Simulation summary

We ran r2SCAN meta-GGA on Nb3Se8V (P3m1) and found that its theoretical bandgap energy is 0.00 eV.

We ran DFT (PBE) on AlGa3In3Sb7 (R3m) and found that its a-axis length is 4.526 Å, its unit cell dimension c is 77.67 Å, its calculated density is 5.181 g cm⁻³, its nearest-neighbor distance averaged over all atoms is 2.731 Å, its shortest Ga nearest-neighbour distance is 2.689 Å and its longest center-to-vertex distance in the Ga coordination polyhedron is 2.746 Å.

We ran PET-OMat-S (machine-learned potential) on LaSi2 (P6/mmm) and found that its min. optical phonon freq. at Γ (imag. as negative) is 99.66 1/cm.

When rock-salt ZnO (Fm-3m) (+1.5% biaxial strain in the (001) plane) is calculated with rigid-ion Morse (force field), the cell volume per atom is 9.2 Å3/atom. Experiment gives unstrained ZnO (P63mc) a volume of 11.90 Å³/atom (293 K, diffraction).

When ScTa (P4/mmm) is calculated with DFT (PBE) (remark: without LO-TO splitting), the top zone-centre optical mode is 136 1/cm.

When N6Nb4TaTi (P3m1) is calculated with PET-OMat-S (machine-learned potential), the cell volume per atom is 10.9 Å3/atom.

We ran MACE-MPA-0+D3(BJ) (machine-learned potential) on ordered InSe0.875S0.125 (Cm) and found that its modulus of rigidity (Hill average) is 14.63 GPa, its aggregate Young's modulus Y (VRH) is 37.11 GPa and its ν (Hill average) is 0.268.

We ran PBE+D3(BJ) on a two-dimensional crystal of GaSbSeTe2 (remark: doubtful: the gap is so narrow that the bands may be crossed or inverted) and found that its theoretical lowest direct band-gap energy E_dir is 1.008 eV.

When α-Ga (+3.6% biaxial strain in the (100) plane, other dimensions held) is calculated with rSCAN, the theoretical bandgap energy is 0.00 eV. Measurements on unstrained Ga (Cmce) find a band gap of 0 eV (a metal, no gap).

When Al2Pt (Fm-3m) (on the lattice of PtIn2) is calculated with DFT (PBEsol), the nearest-neighbor distance averaged over all atoms is 2.754 Å and the average distance from the Al site to its 4 nearest neighbors is 2.754 Å.

We ran r2SCAN meta-GGA on In2GaAl2P5 (R3m) (+3.6% uniaxial strain along [1-100], other dimensions held) and found that its min. optical phonon freq. at Γ (imag. as negative) is 45.64 1/cm.

We ran rSCAN on rock salt CNb and found that its electronic density of states near the Fermi level (within about 0.2 eV) is 0.344 states/eV per atom.